DFT results

HSE06+D3 gives orthorhombic Ca₂CdAs₂ (Cmc2₁, #36) a cell volume per atom of 23.8 Å^3/atom. Measurements on Ca2CdAs2 (Cmc21) find a volume of 25.44 Å³/atom (296 K, diffraction). r2SCAN predicts that Mn5Ga6 (C2/m) has a net magnetic moment μ of 0.00 μB per atom.